Calculated properties

Within rigid-ion Morse (force field), Ca2GeO4 (P2_1/c, #14) is found to have a mean atomic volume of 14.5 Å3/atom. As measured, Ca2GeO4 (Pnma) has a volume of 14.46 Å³/atom (295 K, diffraction). W2GeSi (P-6m2, #187) was studied in r2SCAN, where its elastic constant C13 equals 190.8 GPa, its elastic constant C33 equals 420.4 GPa, its elastic constant C44 equals 203.7 GPa, its Poisson's ratio (Voigt–Reuss–Hill average) equals 0.274, its polycrystalline longitudinal sound velocity equals 5.457 km/s and its aggregate shear-wave velocity V_S equals 3.047 km/s. Within PBEsol, MgCdSn2O6 (R3, #146) (uniaxial strain ∥ [0001]: +4.5%) is found to have a calculated direct band gap of 1.718 eV. AlB2N3 (Cm, #8) ((001) in-plane biaxial strain of +2.4%) was studied in LDA, where its orientationally averaged effective hole mass (harmonic average) equals 1.032 mₑ, its E_strain equals 20.57 meV per atom and its mean in-plane normal stress in the tension-positive convention equals 15.95 GPa. NdAuCd (P6_3/mmc, #194) was studied in MACE-MPA-0 (machine-learned potential), where its G_Hill equals 20.34 GPa, its VRH Young's modulus equals 54.60 GPa, its Poisson's ratio (Voigt–Reuss–Hill average) equals 0.342, its polycrystalline longitudinal sound velocity equals 2.880 km/s, its aggregate shear-wave velocity V_S equals 1.410 km/s and its Θ_D (elastic) equals 162.2 K. Within r2SCAN, Al2AsSb (P-4m2, #115) is found to have a calculated band gap of 1.05 eV. A sheet of MoSeTe was studied in PBEsol, where its calculated band gap equals 1.40 eV. A two-dimensional structure of In2SeS was studied in PBE, where its calculated direct band gap equals 1.783 eV.